Simulation summary

Crystal & Symmetry & Method & ΔH$_f$ [eV atom⁻¹] & measured \\
\hline
Mg$_5$SiSb & P4/mmm, tetragonal & DFT-r2SCAN & -0.1 & - \\
Ti$_4$SnC$_3$ & P6$_3$/mmc, hexagonal & DFT-PBEsol & -0.9 & - \\
DyNiGa$_4$ & Cmcm, orthorhombic & DFT-r2SCAN & -0.6 & - \\
Ag2SiO3 & Cmc21 & DFT-r2SCAN & -1.6 & - \\
PbSnGeTe$_3$ & P3m1, trigonal & r²SCAN+rVV10 & -0.3 & - \\
V$_3$WRe & I4mm, tetragonal & DFT-r2SCAN & -0.3 & - \\
BeS & P63mc & DFT-r2SCAN & -1.2 & BeS (F-43m): formation enthalpy = -55.8 kcal/mol (298 K) \\
thortveitite-type indium pyrosilicate & - & DFT-r2SCAN & -2.5 & - \\
W$_5$Ir$_2$B$_{14}$ & Cmcm, orthorhombic & DFT-r2SCAN & -0.3 & - \\
MgZn$_2$BeO$_4$ & I$\bar{4}$2m, tetragonal & DFT-r2SCAN & -2.2 & - \\
potassium hexafluoroosmate(V) & R$\bar{3}$, rhombohedral & PBE0 & -2.3 & - \\
Cr$_2$Mn$_3$As$_3$ & I4/mmm, tetragonal & DFT-r2SCAN & -0.3 & - \\
Fe$_4$RuSi$_5$ & R$\bar{3}$m, rhombohedral & DFT-PBEsol & -0.6 & - \\
BeSbAs & P4$_1$2$_1$2, tetragonal & DFT-r2SCAN & -0.1 & - \\
HfZrN & Cmmm, orthorhombic & DFT-r2SCAN & -1.4 & - \\
Mg$_2$Rh$_2$B & Cmce, orthorhombic & DFT-r2SCAN & -0.5 & - \\
La$_2$GeS & I4$_1$/amd, tetragonal & DFT-r2SCAN & -1.7 & - \\
PdIn & P6/mmm, hexagonal & r²SCAN+rVV10 & -0.5 & PdIn (Pm-3m): formation enthalpy = -122.8 kJ/mol, or -0.6364 eV/atom (powder, 320 K, liquid-tin solution calorimetry) \\
rhombohedral C3S & R3m, rhombohedral & PBE0 & -3.1 & formation enthalpy = -700.6 kcal/mol (hatrurite) \\
Y$_2$GaSi$_2$ & Immm, orthorhombic & DFT-r2SCAN & -0.8 & - \\
MgSi$_2$B$_2$ & P$\bar{3}$m1, trigonal & r²SCAN+rVV10 & 0.3 & - \\
K$_4$Na$_{12}$In$_4$GeTe$_{12}$ & I23, cubic & DFT-r2SCAN & -0.9 & - \\
Na2CaMg3Al2S8 & P1 & r²SCANh & -1.6 & - \\
NbMoSi$_4$P$_8$ & Pm, monoclinic & r²SCAN+D4 & -0.4 & - \\